Computed values

Q: What does HISS give for ordered Cd0.6Hg0.4S0.2Te0.8 [R3m, #160]?
A: The computed band gap Eg is 0.9 eV.

Q: What does rVV10 give for SnSeTe [C2/m] (on the lattice of PtSeTe)?
A: The computed band gap Eg is 0.0 eV.

Q: What does HSEsol give for Ag4Au5Pd [Cmmm, #65]?
A: The computed band gap Eg is 0.0 eV.

Task: estimate the EV93 result for O2Sc2Se [P-3m1, #164].
Answer: computed band gap Eg 1.4 eV

Q: What does r2SCAN0 give for O7Sr2Ta2 [Cmcm, #63]?
A: The computed band gap Eg is 5.4 eV.
In experiments on O7Sr2Ta2 (Cmcm), the band gap is 4.6 eV.

Task: estimate the HISS result for CaSe3Si [Pm-3m, #221].
Answer: computed band gap Eg 0.0 eV

Q: What does HSE give for Nb3S6Sn [P6322, #182]?
A: The computed band gap Eg is 0.0 eV.

Task: estimate the HSE result for Ge13SiC2 [Cm] (-1% uniaxial strain along [001]).
Answer: computed band gap Eg 0.0 eV